Computed values

Calculations on Li2Fe2PAs (No. 99) (ferromagnetically ordered) with LAK yield a DOS within ~0.4 eV of E_F of 0.531 states/eV per atom, an electron spin polarization in an energy window around E_F of -6.86 % and a max. atomic spin moment m_s of 2.374 μB. With DFT (PBEsol), we obtain for PtNiAl2 (No. 4) (+1.6% equibiaxial strain in (010)) a lattice constant a of 4.802 Å, a unit cell dimension b of 4.702 Å, a cell parameter along the c axis of 4.807 Å, a theoretical density of 9.416 g/cm³, a mean NN distance of 2.473 Å and a d_min(Pt–first shell) of 2.503 Å. Experimentally, GaTe (C2/m) has a volume of 29.94 Å³/atom (diffraction). With PBE+D3(BJ), we obtain for h-GaTe a V/N of 29.9 Å3/atom. With DFT (PBE), we obtain for CdZn3O4 (No. 156) a V/N of 13.4 Å3/atom. With r2SCAN meta-GGA, we obtain for Pb3SnTi2O9 (No. 8) a V/N of 13.0 Å3/atom. With DFT (PBE), we obtain for Ru4Ge3Sn (No. 146) (remark: doubtful: it includes the strain energy of another functional's geometry) a formation energy per atom of -0.15 eV atom⁻¹. Calculations on Pb3Zr2O7 (I4/mmm) (at 6 GPa) with mBJ yield a CBM effective mass of 0.49 m0. With HSE06 hybrid DFT, we obtain for BaZrSe3 (No. 62) a calculated minimum direct band gap of 1.055 eV. With LAK, we obtain for LiSbTe2 (No. 166) (-3% equibiaxial strain in (0001)) a calculated band gap E_g of 0.69 eV. Calculations on Hg6S2SeTe3 (Cm) with DFT-LDA yield a lattice constant a of 16.17 Å, a unit cell dimension b of 4.375 Å, a cell parameter along the c axis of 10.41 Å, a theoretical density of 8.101 g/cm³, a mean NN distance of 2.616 Å and a β angle of the conventional unit cell of 105.7 degrees. With DFT (PBE), we obtain for HfTa3C4 (Pm-3m) (remark: doubtful: it includes the strain energy of another functional's geometry) a formation energy per atom of -0.75 eV atom⁻¹. Calculations on Pd (Fm-3m) with PW91 yield a DOS within ~0.2 eV of E_F of 2.232 states/eV per atom and a mean magnitude of the group velocity on the Fermi surface of 2.732 10⁵ m/s. With DFT (PBE), we obtain for PbSi3C4 (P3m1) a Voigt–Reuss–Hill shear modulus of 126.7 GPa, a Young's modulus E in the Hill approximation of 303.9 GPa, an elastic stiffness coefficient c11 of 358.5 GPa, an elastic stiffness coefficient c12 of 84.35 GPa and an elastic stiffness coefficient c13 of 51.10 GPa. Measurements on W (Im-3m) find a C44 of 160.7 GPa (single crystal, 300 K, adiabatic), a plasma energy of 7 eV (infrared surface-wave interferometry), a Poisson's ratio of 0.28 (bcc), a longitudinal speed of sound of 5180 m/s (298 K, annealed) and a transverse speed of sound of 2.89 km/s (polycrystal, 295 K). Measurements on W (Im-3m) find a product of resistivity and mean free path of 10.1 10⁻¹⁶ Ω m² (film, by Fuchs' model, Fuchs-Sondheimer fit of resistivity against thickness). Calculations on W with DFT (PBEsol) yield an elastic stiffness coefficient c44 of 152.2 GPa, a direction-averaged Drude plasma frequency of 7.766 eV, a directionally averaged resistivity–mean free path product of 7.970 10⁻¹⁶ Ω m², a Poisson's ratio ν_H in the Hill approximation of 0.293, a longitudinal wave velocity of the polycrystalline aggregate of 5.256 km s⁻¹ and a transverse sound velocity v_t of the polycrystalline aggregate of 2.845 km s⁻¹. With PW91, we obtain for a nanosheet of Zr2Se3S (remark: doubtful: it includes the strain energy of another functional's geometry) a formation energy per atom of -1.42 eV atom⁻¹. Calculations on Cs2AuInBr6 (No. 31) with HSE06@PBE yield a calculated minimum direct band gap of 1.489 eV. Calculations on InGaSeTe (No. 69) with DFT-LDA yield a calculated band gap E_g of 0.00 eV. With vdW-DF2, we obtain for Ga2SbBi (No. 99) (remark: doubtful: it includes the strain energy of another functional's geometry) a formation energy per atom of 0.24 eV atom⁻¹. Calculations on Ge4S3Se (No. 166) with DFT (PBEsol) yield a V/N of 19.6 Å3/atom. Calculations on TiCoSi4 (No. 38) with r2SCAN meta-GGA yield a theoretical density of 4.712 g/cm³, a mean NN distance of 2.421 Å, a lattice constant a of 3.583 Å, a unit cell dimension b of 3.473 Å, a cell parameter along the c axis of 12.41 Å and a ⟨d⟩ from the Co site to its 10 NNs of 2.496 Å. As measured, LiAlO2 (P41212) has a formation enthalpy of -1188.7 kJ/mol, or -3.0799 eV/atom (γ, 298.15 K, solution calorimetry). Calculations on LiAlO2 (No. 92) with MACE-MPA-0 (machine-learned potential) yield a formation energy per atom of -2.87 eV atom⁻¹. With PET-MAD-S 1.6 (machine-learned potential), we obtain for Ag6GaSn (Pmm2) a min. optical phonon freq. at Γ (imag. as negative) of 59.55 cm^-1. Calculations on Cd4P6ICl (C2) with r2SCAN meta-GGA yield a CBM effective mass of 0.33 m0. Experiment gives unstrained Be5Pd (phase not stated) a density of 4.67 g/cm³ (X-ray density). Calculations on Be5Pd (No. 216) (-1% equibiaxial strain in (110)) with DFT (PBE) yield a theoretical density of 4.760 g/cm³, a mean NN distance of 2.217 Å, a d_min(Be–first shell) of 2.096 Å, a distance from Be to its farthest first-shell neighbor of 2.591 Å and an out-of-plane strain normal to (110) of 0.370 %. As measured, ScMn4Al8 (I4/mmm) has a = 8.773, c = 5.063 Å (diffraction). Calculations on ScMn4Al8 (No. 139) with DFT (PBEsol) yield a lattice constant a of 8.636 Å, a cell parameter along the c axis of 4.873 Å, a theoretical density of 4.391 g/cm³, a mean NN distance of 2.540 Å, a d_min(Al–first shell) of 2.497 Å and a distance from Al to its farthest first-shell neighbor of 3.143 Å. With rev-vdW-DF2, we obtain for NbMoS2Se2 (No. 187) a V/N of 19.8 Å3/atom. With DFT (PBEsol), we obtain for SrMnO3 (C2221) (remark: not the ground state) a formation energy per atom of -2.39 eV atom⁻¹. Calculations on HfTi2CN2 (P3m1) (on the lattice of HfZr2CN2) with DFT (PBEsol) yield a ρλ figure of merit for c-axis transport of 15.73 10⁻¹⁶ Ω m². With r2SCAN meta-GGA, we obtain for CuPt-ordered In2PAs (+1.5% equibiaxial strain in (10-10)) an out-of-plane strain normal to (10-10) of -1.069 %. Calculations on CrMnP2S6 (No. 5) with DFT-LDA yield a max. atomic spin moment m_s of 3.753 μB. Experimentally, Cu (Fm-3m) has a shear modulus of 48.3 GPa (293 K, 99.9% purity), a Young's modulus of 117 GPa (bulk material), a C11 of 169 GPa (cubic, single crystal, 298 K, adiabatic) and a C12 of 122.1 GPa (single crystal, 298 K). Calculations on Cu with DFT-LDA yield a DOS within ~0.2 eV of E_F of 0.278 states/eV per atom, a mean magnitude of the group velocity on the Fermi surface of 11.46 10⁵ m/s, a Voigt–Reuss–Hill shear modulus of 65.78 GPa, a Young's modulus E in the Hill approximation of 178.3 GPa, an elastic stiffness coefficient c11 of 239.8 GPa and an elastic stiffness coefficient c12 of 188.5 GPa. Calculations on Na2Mg2CS (No. 99) with DFT (PBEsol) yield a CBM effective mass of 0.17 m0.